Calculations on NaPt₃ (Pm3̄m) with PBE yield an average volume per atom of 15.8 Å³ per atom. Calculations on RaBaH₄ (Pmc2₁) with rev-vdW-DF2 yield an average volume per atom of 19.1 Å³ per atom. When Ca4SiN4 (P21/c) is measured, the volume is 15.05 Å³/atom (293 K, diffraction). With r2SCAN, we obtain for Ca4SiN4 (P-43n) (no spin) an average volume per atom of 14.0 Å³ per atom. As measured, Sr2GaTaO6 (I4/m) has a volume of 12.27 Å³/atom (298 K, diffraction). With r2SCAN, we obtain for Sr2GaTaO6 (I4/m) an average volume per atom of 12.3 Å³ per atom. With r2SCAN+rVV10, we obtain for Tl₂CdO₂Cl₄ (P2₁/m) an average volume per atom of 22.4 Å³ per atom. Calculations on Pt₃Bi₂Se₂ (I2₁3) with r2SCAN yield an average volume per atom of 22.8 Å³ per atom. With PBE, we obtain for BaSrIr (F4̄3m) an average volume per atom of 33.5 Å³ per atom. With r2SCAN, we obtain for CsPt₂P₂ (C2/m) an average volume per atom of 24.7 Å³ per atom. Calculations on KLi5Nb6O12 (P31m) with r2SCAN yield an average volume per atom of 10.2 Å³ per atom. Calculations on ordered Cs₀.₂K₀.₈F (I4/m) with r2SCAN yield an average volume per atom of 20.6 Å³ per atom. Calculations on LaZr₂W₃Os₃ (P3̄m1) with r2SCAN yield an average volume per atom of 18.5 Å³ per atom. As measured, PbI2 (R-3m) has a volume of 41.84 Å³/atom (diffraction). With r2SCAN+rVV10, we obtain for lead diiodide (Fm3̄m) an average volume per atom of 40.5 Å³ per atom. With r2SCAN, we obtain for Pr₃Al₄Si₆ (P3̄m1) an average volume per atom of 21.2 Å³ per atom. Calculations on Th₂TlC₂Te₂ (C2/m) with r2SCAN+rVV10 yield an average volume per atom of 26.0 Å³ per atom. Calculations on cubic Pb2ScNbO6 (Fm-3m) with r2SCAN yield an average volume per atom of 13.4 Å³ per atom. With r2SCAN+rVV10, we obtain for Ta₂Se₃ (P6̄m2) (non-spin-polarized) an average volume per atom of 21.2 Å³ per atom.